r2SCAN+rVV10 predicts that the Cu$_{\mathrm{Si}}$ defect in pyrochlore In$_{2}$Si$_{2}$O$_{7}$ (sublattice concentration 1/8) has a calculated largest E$_{g}$ near the Fermi energy of 1.280 eV and a calculated occupied-unoccupied gap of 0.256 eV.
HSE06 hybrid DFT predicts that Cl substituting for S (next to 4 Cd) in CdHgS2 (space group P3m1) (1 in 16) has a calculated largest E$_{g}$ near the Fermi energy of 0.807 eV and a calculated occupied-unoccupied gap of 0.000 eV.
HSE06 hybrid DFT gives Cl substituting for Ge in GeAs2Te4 (space group R-3m) (1 in 4) a calculated largest E$_{g}$ near the Fermi energy of 0.385 eV and a calculated occupied-unoccupied gap of 0.000 eV.
HISS predicts that Cu-site Co (CoCu) in YCuSnS3 (space group Ama2, orthorhombic) (on 1 of 6 sublattice sites) has a calculated largest E$_{g}$ near the Fermi energy of 2.115 eV, a calculated occupied-unoccupied gap of 2.115 eV, a total spin magnetic moment of the cell of 2 μB and a largest local magnetic moment (spin contribution) of 1.852 μB.
HISS gives Ir substituting for Rh in ScRhTe (space group F-43m) (1 in 8) a calculated largest E$_{g}$ near the Fermi energy of 1.127 eV and a calculated occupied-unoccupied gap of 1.127 eV.
OFR2 gives the Tl$_{\mathrm{Al}}$ defect in 2H delafossite AgAlO$_{2}$ (sublattice concentration 1/8) a calculated largest E$_{g}$ near the Fermi energy of 1.211 eV and a calculated occupied-unoccupied gap of 1.211 eV. Experiment gives undoped AgAlO2 (Pna21) a band gap of 2.95 eV (powder).
HSE12 gives the Zr$_{\mathrm{Mg}}$ defect (3-fold site) in hexagonal Mg$_{3}$BN$_{3}$ (sublattice concentration 1/18) (remark: doubtful: the moment doesn't fit the electron count, so bands are partly filled on this k-mesh) a calculated largest E$_{g}$ near the Fermi energy of 1.682 eV, a calculated occupied-unoccupied gap of 0.000 eV, a total spin magnetic moment of the cell of 1 μB and a largest local magnetic moment (spin contribution) of 0.332 μB.
DFT (PBEsol) gives Ga6Al2As7Sb (space group Pmm2) a calculated largest E$_{g}$ near the Fermi energy of 0.512 eV and a calculated occupied-unoccupied gap of 0.512 eV.
r2SCAN meta-GGA predicts that a neutral N vacancy (next to 3 Al and 1 Sc) in Sc2Al3N5 (space group Imm2) (50-atom cell) has a calculated largest E$_{g}$ near the Fermi energy of 1.964 eV and a calculated occupied-unoccupied gap of 0.000 eV.
AM05 gives the neutral K$_{\mathrm{i}}$ defect in monoclinic KLaGeSe$_{4}$ (space group P2$_{1}$, No. 4) (28-atom supercell) a calculated largest E$_{g}$ near the Fermi energy of 1.561 eV and a calculated occupied-unoccupied gap of 0.000 eV.
RS-DDH gives Si substituting for Sn in MgAg2SnSe4 (space group I-42m) (1 in 4) a calculated largest E$_{g}$ near the Fermi energy of 1.156 eV and a calculated occupied-unoccupied gap of 1.156 eV.
r2SCAN+D3(BJ) predicts that 2H-MoS$_{2}$ (space group P6$_{3}$/mmc, No. 194) has a calculated largest E$_{g}$ near the Fermi energy of 1.001 eV and a calculated occupied-unoccupied gap of 1.001 eV.
r2SCAN meta-GGA predicts that the Si$_{\mathrm{As}}$ defect (next to 1 Al and 3 In) in monoclinic In$_{2}$Al$_{3}$As$_{2}$Sb$_{3}$ (space group Cm, No. 8) (sublattice concentration 1/6) has a calculated largest E$_{g}$ near the Fermi energy of 0.653 eV and a calculated occupied-unoccupied gap of 0.000 eV.
HISS gives a neutral Al vacancy in InGa3AlN5 (space group Imm2) (50-atom cell) (remark: doubtful) a calculated largest E$_{g}$ near the Fermi energy of 0.982 eV.
evGW0@r2SCAN predicts that the Te$_{\mathrm{Se}}$ defect (site 2 of 3) in trigonal Cd$_{3}$ZnSSe$_{3}$ (space group P3m1, No. 156) (sublattice concentration 1/12) has a calculated largest E$_{g}$ near the Fermi energy of 1.353 eV and a calculated occupied-unoccupied gap of 1.353 eV.
DD-r2SCANH gives K2NiF4-type Ca$_{2}$SiO$_{4}$ (space group I4/mmm, No. 139) a calculated largest E$_{g}$ near the Fermi energy of 7.622 eV and a calculated occupied-unoccupied gap of 7.622 eV.
HSE06+D3(BJ) gives skippenite (Bi$_{2}$Se$_{2}$Te) a calculated largest E$_{g}$ near the Fermi energy of 1.140 eV and a calculated occupied-unoccupied gap of 1.140 eV. Measurements on Bi2Se2Te (alloy, R-3m) find a band gap of 0.25 eV (ARPES at 10-80 K).
DFT-LDA gives Si substituting for Ga (site 5 of 6) in Ga6TeSe2S3 (space group P3m1) (5.56% Si) a calculated largest E$_{g}$ near the Fermi energy of 0.931 eV and a calculated occupied-unoccupied gap of 0.000 eV.
r2SCAN0 predicts that Al5PAs2Sb2 (space group R3m) has a calculated largest E$_{g}$ near the Fermi energy of 2.260 eV and a calculated occupied-unoccupied gap of 2.260 eV.
HSE06 hybrid DFT gives trigonal ordered Hg$_{0.25}$Zn$_{0.75}$Se (space group P3m1, No. 156) a calculated largest E$_{g}$ near the Fermi energy of 1.199 eV and a calculated occupied-unoccupied gap of 1.199 eV.
PBEsol0 predicts that the N$_{\mathrm{O}}$ defect in rhombohedral La$_{3}$SeO$_{3}$ (space group R$\bar{3}$, No. 148) (with 16.7% nitrogen) (remark: doubtful) has a calculated largest E$_{g}$ near the Fermi energy of 1.542 eV.
sX-LDA gives Hf3GeO8 (space group P2/m) a calculated largest E$_{g}$ near the Fermi energy of 4.020 eV and a calculated occupied-unoccupied gap of 4.020 eV.
HSE06 hybrid DFT predicts that the Se$_{\mathrm{Te}}$ defect in hexagonal Zn$_{3}$S$_{2}$Te (space group P6$_{3}$mc, No. 186) (sublattice concentration 1/6) has a calculated largest E$_{g}$ near the Fermi energy of 1.238 eV and a calculated occupied-unoccupied gap of 1.238 eV.
TASK predicts that In substituting for Ga (site 2 of 5) in Ga5Al3N8 (space group Pm) (10% In) has a calculated largest E$_{g}$ near the Fermi energy of 3.419 eV and a calculated occupied-unoccupied gap of 3.419 eV.